Calculated properties

In experiments on KAgO (I-4m2), the volume is 22.20 Å³/atom (diffraction). When hexagonal potassium silver oxide (KAgO) (P6₃/mmc) is calculated with DFT (PBEsol), the cell volume per atom is 18.5 Å³/atom.
When Li2AgGe (R-3m) at ambient pressure is measured, the volume is 15.20 Å³/atom (150 K, diffraction). When rhombohedral lithium silver germanide (Li₂AgGe) (R3̄m) (P = 1.5 GPa) is calculated with PET-OMAD-S (machine-learned potential), the cell volume per atom is 14.5 Å³/atom.
In experiments on Zr0.5Ti0.5Se2 (P2/m), the volume is 23.13 Å³/atom (diffraction). When tetragonal ordered Zr₀.₅Ti₀.₅Se₂ (P4̄m2) is calculated with DFT (PBE), the cell volume per atom is 22.9 Å³/atom.
We ran DFT (PBE) on monoclinic vanadium titanium niobium oxide (VTiNbO₆) (Cm) and found that its cell volume per atom is 11.7 Å³/atom.
We ran r2SCAN+D3(BJ) on cubic ordered NaBr₀.₂₅Cl₀.₇₅ (Pm3̄m) (under biaxial strain of +4.5% in the (001) plane) and found that its cell volume per atom is 24.2 Å³/atom.
We ran PET-OMAD-S (machine-learned potential) on hexagonal scandium thallium sulfide (ScTlS₂) (P6₃/mmc) (under biaxial strain of -1% in the (101̄0) plane) and found that its cell volume per atom is 21.9 Å³/atom.
We ran DFT (PBE) on tetragonal yttrium scandium aluminum nitride (YSc₂AlN₄) (P4/mmm) and found that its cell volume per atom is 11.8 Å³/atom.
When tetragonal ordered YSc₂.₅Ga₀.₅N₄ (P4/mmm) (under biaxial strain of +2% in the (001) plane) is calculated with DFT (PBEsol), the cell volume per atom is 12.2 Å³/atom.
When orthorhombic hafnium zirconium tungsten silicide (Hf₂ZrWSi₄) (Pmmm) (P = 12 GPa) is calculated with DFT (PBE), the cell volume per atom is 15.7 Å³/atom.
Experimentally, TaC (Fm-3m) has a volume of 11.04 Å³/atom (diffraction). We ran DFT (r2SCAN) on rock-salt tantalum carbide (Fm3̄m) and found that its cell volume per atom is 11.1 Å³/atom.
We ran WC on hexagonal Ni₂AsBr (P6̄m2) (P = 10 GPa) and found that its cell volume per atom is 14.4 Å³/atom.
When rhombohedral MgSnCSe (R3m) (under uniaxial strain of -0.8% in the [112̄0] direction) is calculated with DFT (LDA), the cell volume per atom is 21.4 Å³/atom.
In experiments on Ba2CoSi2O7 (P-421m), the volume is 14.85 Å³/atom (293 K, diffraction). We ran DFT (PBEsol) on tetragonal Ba₂CoSi₂O₇ (P4̄2₁m) (ISPIN = 1) and found that its cell volume per atom is 15.1 Å³/atom.
We ran DFT (PBEsol) on tetragonal barium niobium tin oxide (Ba₂NbSnO₆) (P4/mmm) and found that its cell volume per atom is 14.3 Å³/atom.
We ran PBE+D3(BJ) on VSnTe4 (P2/m) and found that its cell volume per atom is 27.5 Å³/atom.
We ran DFT (PBEsol) on tetragonal ordered Sc₀.₆In₀.₂Al₀.₂N (I4mm) and found that its cell volume per atom is 11.0 Å³/atom.
When orthorhombic barium silver zirconium telluride (BaAg₂ZrTe₄) (Cmm2) (P = 4 GPa) is calculated with DFT (PBE), the cell volume per atom is 30.8 Å³/atom.
We ran PET-OMAD-S (machine-learned potential) on rhombohedral ordered Hf₀.₆Zr₀.₄N (R3̄m) (P = 12 GPa) and found that its cell volume per atom is 11.0 Å³/atom.
Experiment gives unstrained AlAs (F-43m) a volume of 22.67 Å³/atom (diffraction). We ran DFT (PBE) on wurtzite AlAs (P63mc) (+3% biaxial strain in the (0001) plane) and found that its cell volume per atom is 24.7 Å³/atom.
When orthorhombic zirconium nickel silicide (ZrNiSi₂) (Pmn2₁) (under biaxial strain of -0.5% in the (010) plane) is calculated with DFT (PBEsol), the cell volume per atom is 14.0 Å³/atom.
In the lab, unstrained GaN (P63mc) shows a volume of 11.52 Å³/atom (diffraction). We ran DFT (PBEsol) on gallium nitride (under biaxial strain of -1.5% in the (112̄0) plane) and found that its cell volume per atom is 11.1 Å³/atom.
As measured, LiCuO (I4/mmm) has a volume of 11.50 Å³/atom (diffraction). When LiCuO (Cmme) is calculated with MACE-MPA-0 (machine-learned potential), the cell volume per atom is 13.0 Å³/atom.
We ran MACE-MPA-0 (machine-learned potential) on tetragonal ordered Hf₀.₅Zr₀.₅O₂ (P4̄m2) and found that its cell volume per atom is 11.5 Å³/atom.
Experiment gives unstrained Sn2S3 (Pnma) a volume of 23.34 Å³/atom (diffraction). We ran DFT (LDA) on ottemannite tin sesquisulfide (Pnma) (under biaxial strain of +3% in the (010) plane) and found that its cell volume per atom is 23.1 Å³/atom.
When RuCuAl2 (Cmme) (-2.4% uniaxial strain along [100]) is calculated with DFT (r2SCAN), the cell volume per atom is 13.0 Å³/atom.
When rhombohedral Cu₃NbSe₃S (R3m) (under biaxial strain of +2% in the (112̄0) plane) is calculated with DFT (r2SCAN), the cell volume per atom is 22.8 Å³/atom.
We ran SevenNet-0 (machine-learned potential) on monoclinic Lu₂GeSiO₇ (Pm) and found that its cell volume per atom is 12.9 Å³/atom.
We ran MACE-MPA-0 (machine-learned potential) on orthorhombic ordered Si₀.₅Ge₀.₅ (Ama2) (under uniaxial strain of +1% in the [010] direction) and found that its cell volume per atom is 21.8 Å³/atom.
We ran rev-vdW-DF2 on PtNiO4 (C2/m) (-3% biaxial strain in the (100) plane) and found that its cell volume per atom is 10.6 Å³/atom.
We ran DFT (PBE) on rhombohedral ordered In₀.₅Ga₀.₅P₀.₅As₀.₅ (R3m) and found that its cell volume per atom is 25.1 Å³/atom.
We ran DFT (LDA) on cubic ordered Sn₀.₈₇₅Ge₀.₁₂₅ (P4̄3m) (under biaxial strain of +0.75% in the (110) plane) and found that its cell volume per atom is 31.9 Å³/atom.
When rhombohedral TlGaSSe (R3m) is calculated with DFT (PBEsol), the cell volume per atom is 22.1 Å³/atom.